Computed values

- MoCoNi2Si5 (space group Imm2), +2% biaxial strain in the (100) plane: GFN1-xTB (tight binding) volume 15.8 Å³/atom
- rhombohedral FeRh₄ (space group R3̄m, #166): r2SCAN meta-GGA (remark: doubtful) volume 13.5 Å³/atom
- monoclinic Ir₂PtCoGe₂Si₆ (space group Pm, #6), -1% isotropic strain within the (001) plane: DFT (PBEsol) volume 15.1 Å³/atom
- monoclinic WYN₃ (space group C2/c, #15), P = 7.5 GPa: r2SCAN meta-GGA volume 13.7 Å³/atom
- orthorhombic CoSi₂ (space group Pnnm, #58): r2SCAN meta-GGA volume 13.1 Å³/atom; vs experiment: CoSi2 (Fm-3m): volume 12.87 Å³/atom (diffraction)
- Al4N2AsSb (space group P3m1), at 10 GPa: MACE-MPA-0 (machine-learned potential) volume 14.8 Å³/atom
- hexagonal AgYSi (space group P6₃/mmc, #194): DFT-LDA volume 19.5 Å³/atom
- monoclinic Ga₄Se₃S₂ (space group C2/m, #12): PET-OMat-S (machine-learned potential) volume 21.4 Å³/atom
- tetragonal Mg₅Sr₂Si₃ (space group P4mm, #99): BEEF-vdW volume 24.1 Å³/atom
- V3Al2C2N3 (space group R3m), -2% biaxial strain in the (10-10) plane: MACE-MPA-0 (machine-learned potential) volume 8.6 Å³/atom
- triclinic Mo₂MgCaN₆ (space group P1, #1), +1% isotropic strain within the (010) plane: DFT (PBEsol) (remark: doubtful: it relaxed to a cell whose proportions differ from the given one's by over 8%) volume 14.0 Å³/atom
- monoclinic MoSc₃N₄ (space group P2/c, #13): PET-OMat-S (machine-learned potential) volume 10.9 Å³/atom
- rhombohedral VHf₂S₆ (space group R3̄, #148), P = 2 GPa: rev-vdW-DF2 volume 19.3 Å³/atom
- Mg2CaBN3 (space group P63/mmc): TM volume 14.3 Å³/atom
- hexagonal CdTi₄SiC₂ (space group P6̄m2, #187): r2SCAN+SOC volume 13.9 Å³/atom
- hexagonal Sn₈Ru (space group P6̄2m, #189): SG4 volume 24.5 Å³/atom
- Cu2Co2PtAl5 (space group C2/m): PET-OMat-S (machine-learned potential) volume 12.9 Å³/atom
- monoclinic AlGaN₂ (space group Cm, #8): DFT (PBEsol) volume 10.9 Å³/atom
- rhombohedral Al₄NiPt₂ (space group R3̄m, #166): HSE06 hybrid DFT volume 14.8 Å³/atom
- orthorhombic PdO₂F (space group C222₁, #20): DFT (PBEsol) volume 11.4 Å³/atom
- rhombohedral TiMgF₆ (space group R3̄, #148): vdW-DF3-opt1 volume 12.7 Å³/atom
- monoclinic GaZn₂AgSe₄ (space group Pm, #6): vdW-DF-C09 volume 24.3 Å³/atom
- K2PdCu2Cl8 (space group C2/m): PET-OMat-S (machine-learned potential) volume 26.2 Å³/atom
- cubic Ba₂NaO₆At (space group Fm3̄m, #225): HSE06 hybrid DFT volume 15.3 Å³/atom